We ran PET-OMAD-S (machine-learned potential) on SnSiO4 in C2 and found that its volume per atom is 18 A^3/atom.
We ran DFT-PBEsol on HfZr2TiO8 in C222 (-3% biaxial strain parallel to (001)) and found that its longest Ti–neighbour distance in the first coordination sphere is 1.982 Å and its ε⊥ (normal to the (001) plane) is 3.681 %.
When yttrium orthotantalate (YTaO4) in I-4m2 (+1.6% biaxial strain parallel to (001)) is calculated with HSE06@PBE, the theoretical Eg (direct) is 4.800 eV. In the lab, unstrained YTaO4 (C2/c) shows a band gap of 5.0 eV (transmittance).
When Sn2S3Se in Cm (-1.2% biaxial strain parallel to (100)) is calculated with PBE+D3(BJ), the lattice parameter a is 24.59 Å, the unit cell dimension b is 3.667 Å, the unit-cell parameter c is 6.343 Å, the theoretical density is 4.957 g/cm^3, the mean nearest-neighbour (NN) spacing is 2.595 Å and the minimum first-shell distance around Sn is 2.570 Å.
When PbSrTi2O6 in Amm2 is calculated with GW (G0W0@PBE), the theoretical bandgap energy is 3.9 eV. Measurements on Pb0.5Sr0.5TiO3 (alloy) find an optical gap of 3.55 eV (film).
When NbMo2WSe8 in Pmm2 (+1.5% biaxial (010) strain at constant perpendicular cell length) is calculated with optB88-vdW, the theoretical bandgap energy is 0.0 eV.
We ran DFT-PBEsol on beta-Si3N4 in P63/m (-1.2% biaxial strain in the (0001) plane) and found that its ε⊥ (normal to the (0001) plane) is 0.549 %.
We ran DFT-PBEsol on YSc2N3 in P-3m1 (-1.5% biaxial strain parallel to (0001)) and found that its mean density of states in a window of roughly ±0.2 eV centred on EF is 0.033 states/eV per atom, its E_strain is 7.847 meV/atom and its average in-plane stress (tensile positive) is -6.860 GPa.
When CuH4CoO4 in P-1 is calculated with DFT-HSE06, the highest spin magnetic moment among all atomic sites is 2.634 Bohr magnetons.
When In2GaAlP2As2 in Pm (+1.2% biaxial strain parallel to (010)) is calculated with DFT-PBE, the volume per atom is 25 A^3/atom.
We ran DFT (LDA) on a sheet of cadmium(II) bromide (CdBr2) (remark: doubtful) and found that its orientationally averaged effective hole mass (harmonic average) is 1.143 m₀.
We ran DFT-HSE06 on WSnS4 in P-6m2 (-1.2% biaxial strain parallel to (0001)) and found that its theoretical bandgap energy is 0.6 eV.
When CoAl in P213 is calculated with DFT-PBE, the mean density of states in a window of roughly ±0.2 eV centred on EF is 0.809 states/eV per atom.
We ran SevenNet-0 (machine-learned potential) on In4AlP4As in Cm and found that its enthalpy of formation is -0.3 eV atom⁻¹.
When LuNbO4 in P2/c is calculated with DFT-PBEsol, the theoretical density is 7.893 g/cm^3, the mean nearest-neighbour (NN) spacing is 1.959 Å, the lattice parameter a is 5.039 Å, the unit cell dimension b is 5.331 Å, the unit-cell parameter c is 5.224 Å and the interaxial angle β in the conventional cell is 95.72 degrees.
We ran GLLB-SC on cubic calcium tin oxide (remark: doubtful) and found that its orientationally averaged effective hole mass (harmonic average) is 1.103 m₀.
We ran DFT-PBEsol on AgNCO in R3m and found that its frequency of the lowest Γ-point optical mode (negative values denote imaginary frequencies) is 52.83 cm⁻¹, its orientationally averaged electronic relative permittivity εr,∞ is 3.514 and its mean long-wavelength refractive index is 1.875.
When YMn2O4 in C2/c is calculated with DFT-PBE (remark: not the ground state; doubtful), the orientationally averaged effective hole mass (harmonic average) is 1.953 m₀.
When R8 germanium is calculated with DFT (LDA) (remark: doubtful: the average over energy may be far from the value at the Fermi level itself, and can even change the other way), the mean density of states in a window of roughly ±0.2 eV centred on EF is 0.146 states/eV per atom.
We ran MACE-MPA-0 (machine-learned potential) on InScO3 in P3m1 and found that its enthalpy of formation is -2.6 eV atom⁻¹.
When SnSi3 in P3m1 is calculated with vdW-DF-C09, the frequency of the lowest Γ-point optical mode (negative values denote imaginary frequencies) is 60.76 cm⁻¹.
When MgBe2P2 in P-3m1 is calculated with WC, the volume per atom is 14 A^3/atom.
We ran DFT-PBEsol on BiSbSe3 in Immm and found that its mean density of states in a window of roughly ±0.2 eV centred on EF is 0.528 states/eV per atom.
When InAlPAs in P3m1 is calculated with GW (G0W0@PBE), the theoretical bandgap energy is 1.1 eV.
When hexagonal delafossite copper scandium oxide is calculated with DFT-r2SCAN, the modulus of rigidity (Hill average) is 49.22 GPa, the Hill Young's modulus EH is 133.1 GPa, the C11 is 224.3 GPa, the C12 is 72.53 GPa and the C13 is 105.9 GPa.
We ran DFT-PBEsol on TiZrN2 in P-6m2 and found that its mean density of states in a window of roughly ±0.2 eV centred on EF is 0.272 states/eV per atom and its average electron speed at the Fermi level is 4.300 10⁵ m/s.
When Ir2PtNiAl4 in Pm is calculated with DFT-r2SCAN, the theoretical bandgap energy is 0.0 eV.
We ran DFT-PBE on caesium hydride (CsH) in Pm-3m and found that its volume per atom is 28 A^3/atom. Experimentally, CsH (Fm-3m) has a volume of 32.40 Å³/atom (diffraction).
We ran DFT-PBE on MnAgBr2 in R3m and found that its volume per atom is 25 A^3/atom.
We ran DFT-PBE on HfNbTiN3 in Imm2 (remark: doubtful: it includes the strain energy of another functional's geometry) and found that its enthalpy of formation is -1.6 eV atom⁻¹.
When YSc2GaN4 in Cm (at 16 GPa) is calculated with DFT-PBEsol, the volume per atom is 11 A^3/atom.
We ran HSEsol on monoclinic GaAlO3 in C2/m (uniaxially strained by +0.8% along [100]) and found that its theoretical bandgap energy is 5.1 eV. Experiment gives GaAlO3 (alloy, R-3c) a band gap of 6.45 eV (film, XPS energy-loss onset).